A (0001) slab of indium(II) telluride (InTe) (space group P6$_{3}$/mmc, no. 194) was studied in r²SCAN+rVV10, where its valence band maximum below the vacuum level equals 5.33 eV.

schafarzikite-type zinc antimonite was studied in strained cells' levels (r²SCAN, without spin-orbit coupling), where its CBM deformation potential E$_{def}$ equals 2.9 eV.

NaBi2FeO6 (space group R3) was studied in r²SCAN+U, where its elastic shear modulus equals 49 GPa and its E-modulus equals 127 GPa.

cubic antiperovskite Sr$_{3}$BiN was studied in r2SCAN, where its phonon thermal conductivity κ$_{ph}$ in the direction where it is highest, from the Boltzmann equation with r2SCAN at room temperature equals 2.86 W m-1 K-1.

Within r2SCAN, famatinite-type InGa3P4 (space group I-42m) is found to have an elastic shear modulus of 50 GPa and an E-modulus of 125 GPa.

Sr$_{2}$ZnAl (space group R3m, no. 160) was studied in r2SCAN, where its volume equals 35.8 Å^3/atom.

CuRuO$_{4}$ (space group Cmmm, no. 65) was studied in r2SCAN, where its mass density equals 6.29 g/cm3, its formation energy with respect to competing phases equals 24 meV per atom, its cohesion energy equals 4.45 eV atom⁻¹ and its Fermi-level density of states equals 0.12 per eV per atom.

Within HSE06, hexagonal chromium disilicide is found to have a volume of 11.4 Å^3/atom. When CrSi2 (P6222) is measured, the volume is 12.02 Å³/atom (diffraction).